DFT results

DFT-r2SCAN run on tetragonal Ni2BaAs2 finished: ⟨ε2^inter⟩ (λ = 800–2500 nm) = 16.0, volume-normalized absorption cross-section of a small spherical particle in water, averaged over λ = 700–1350 nm = 12.9 μm² per μm³, volume-normalized absorption cross-section of a small spherical particle in water, averaged over λ = 400–700 nm = 24.1 μm² per μm³
a learned potential, at 300 K with vibrations, on a structure that the potential relaxed and DFT didn't run on orthorhombic ZnLi4P2 (Pmm2, orthorhombic) finished: MLIP atomic volume at 300 K with phonon contributions = 14.63 Å³/atom
DFT-r2SCAN run on MoSi2-type PdTi2 finished: magnetic moment = 0.00 μB/atom
r2SCAN+rVV10 run on orthorhombic TiCoLiO4 (Imma, orthorhombic) finished: magnetic moment = 0.00 μB/atom
PBEsol, Reuss's bound at 300 K run on cubic ordered Ba0.5Sr0.5 (Pm-3m, cubic) finished: Reuss-averaged bulk modulus at 300 K (PBEsol) = 10.1 GPa
DD-r2SCANH with spin-orbit coupling run on Zn3PoBr4 (P1) finished: DD-r2SCANH minimum direct gap minus fundamental gap = 0.02 eV
DFT-HSE06 run on rhombohedral BiScB2O6 (R-3, rhombohedral) finished: calculated bandgap = 5.13 eV
DFT-r2SCAN run on cubic PtPrSb (F-43m, cubic), temperature: 300 finished: LTC in the direction of easiest heat flow at 300 K from the phonon Boltzmann equation at the r2SCAN level = 2.07 W m-1 K-1, Tr(κL)/3 of the isotopically pure material at 300 K (BTE, r2SCAN functional) = 2.07 W m-1 K-1, r2SCAN BTE 4ph share of heat-carrying phonon scattering at T = 300 K = 17 %, MFP below which phonons contribute 50% of κ_lat at 300 K (r²SCAN, BTE) = 40.9 nm
DFT-r2SCAN run on tetragonal CuNaH3 (I4/mmm, tetragonal) finished: ωln = 83.4 meV, London magnetic penetration depth of the defect-free crystal from r2SCAN = 51 nm, clean-limit coherence length (r2SCAN) = 166 nm, relative width of the superconducting gap distribution on the Fermi surface (r2SCAN functional) = 31 %, r2SCAN product λ⟨ω²⟩ of EPC constant and mean square phonon frequency = 4979 meV²
an optimally tuned hybrid (PBE-based) run on orthorhombic Ba3SbI3 (Pmmm, orthorhombic) finished: tuned percentage of short-range HF exchange = 29.0 %, spread of the Wannier function used for tuning = 6.14 Å²
DFT-r2SCAN run on orthorhombic BeNa24Te7F12 (Amm2, orthorhombic) finished: mean atomic volume = 18.7 Å³/atom
r2SCAN+rVV10 run on NbSeS3 (P-1) finished: mass per unit volume = 3.96 g/cm3, energy above the convex hull of competing phases = 53 meV/atom, E_coh = 4.47 eV atom⁻¹
DFT-r2SCAN run on tetragonal BeCaGe (P4/nmm, tetragonal) finished: flat-surface absorptance averaged over the solar spectrum = 59 %, plasmonic quality factor −ε1/ε2 at 633 nm = 0.00, power reflection coefficient at 633 nm = 40 %, T_vis (daylight, 10 nm thick film) = 27 %
DFT-HSE06 run on trigonal TiInO3 (P-31m, trigonal) finished: magnetic moment = 0.00 μB/atom
r2SCAN+rVV10 run on KTa2O5 (Cmmm) finished: mass per unit volume = 8.10 g/cm3, energy above the convex hull of competing phases = 64 meV/atom, E_coh = 6.90 eV atom⁻¹, total DOS at the Fermi energy = 0.17 per eV per atom
DFT-HSE06 run on K2NiF4-type PbBa2O4 finished: calculated bandgap = 2.43 eV; vs measured: optical gap = 1.45 eV (from a Tauc plot, at an unstated temperature, by diffuse reflectance, on a powder)
r2SCAN+rVV10 run on triclinic TaZrTe6 (P-1, triclinic) finished: enthalpy of formation = -0.56 eV atom⁻¹
DFT-r2SCAN run on monoclinic Cs2S2O7 (C2, monoclinic) finished: mass per unit volume = 3.15 g/cm3, energy above the convex hull of competing phases = 14 meV/atom, E_coh = 4.26 eV atom⁻¹
DFT-r2SCAN run on rhombohedral NaBrCl2 (R-3m, rhombohedral) finished: mass per unit volume = 2.42 g/cm3, energy above the convex hull of competing phases = 16 meV/atom, E_coh = 2.33 eV atom⁻¹
DFT-r2SCAN run on CsAgCl2 (R-3m) finished: enthalpy of formation = -1.38 eV atom⁻¹
DFT-r2SCAN run on high-temperature tetragonal NbO5P finished: mean atomic volume = 12.1 Å³/atom; vs measured: NbO5P (P4/n): volume = 11.97 Å³/atom (298 K, diffraction)
DFT-r2SCAN run on ZnSO4 (I-4) finished: mass per unit volume = 2.99 g/cm3, energy above the convex hull of competing phases = 15 meV/atom, E_coh = 4.18 eV atom⁻¹; vs measured: ZnSO4 (Pnma): cohesive energy = 2389 kJ/mol (atomisation enthalpy at 298 K); ZnSO4 (orthorhombic, Pnma): density = 3.8 g/cm³ (298 K)
DFT-r2SCAN run on Zr3O (R-3c) finished: magnetic moment = 0.00 μB/atom
r2SCAN+rVV10 run on trigonal AgYTe2 (P-3m1, trigonal) finished: mass per unit volume = 6.58 g/cm3, energy above the convex hull of competing phases = 7 meV/atom, E_coh = 4.19 eV atom⁻¹; vs measured: AgYTe2 (trigonal, CuScS2 type, P3m1): density = 6.6 g/cm³ (X-ray)